Computed values

## Zn₂NI in P3m1
PET-OMAD-S+D3(BJ) (machine-learned potential) results
remark: without LO-TO splitting
highest zone-center phonon: 633 cm⁻¹

## B2 NaCl in Pm-3m
LDA results
electron effective mass: 0.35 electron masses

## γ-CuBr
PBEsol results
lattice constant a: 5.580 Å
density: 5.484 g/cm³
mean distance to the nearest neighbour: 2.416 Å
experiment: a = 5.692 Å (sphalerite, 300 K), density 5.05 g/cm³

## PbZnSeTe in P3m1
PBE results
remark: without LO-TO splitting
highest zone-center phonon: 187 cm⁻¹

## Cs₂CdHgCl₆ in Fm-3m
LDA (VWN) results
remark: doubtful: the gap is so narrow that the bands may be inverted
electron effective mass: 0.16 electron masses

## CrFe2Si in Fm-3m
PBEsol results
density: 7.548 g/cm³
mean distance to the nearest neighbour: 2.393 Å
lattice constant a: 5.526 Å
mean distance from the Cr site to its 8 nearest neighbours: 2.393 Å
experiment: a = 5.668 Å (295 K, powder X-ray diffraction)

## VNb2TaO8 in Cmm2
r2SCAN results
magnetic moment: 0.33 μB per atom

## VRuSb in F-43m, on the lattice of NbRuSb
PBE results
Poisson's ratio (Hill average): 0.344
longitudinal speed of sound in a polycrystal: 4.688 km/s
transverse speed of sound in a polycrystal: 2.287 km/s
elastic Debye temperature: 283.5 K

## AlB₅N₆ in P-62m, -1.5% uniaxial strain along [1-100]
GFN1-xTB (tight binding) results
remark: doubtful
electron effective mass: 1.21 electron masses

## Rh₂Ni in P-3m1
PBEsol results
bulk modulus: 267 GPa

## Na2ZnSiO4 in Pc, -2.4% biaxial strain in the (001) plane
r2SCAN results
longest distance from Si to its first shell of neighbours: 1.641 Å
strain normal to the (001) plane: 2.870 %

## CdZn₅S₄Se₂ in P3m1, -0.8% uniaxial strain along [1-100]
Stillinger-Weber (force field) results
energy relative to the unstrained cell: 0.393 meV/atom
uniaxial stress, positive in tension: -0.707 GPa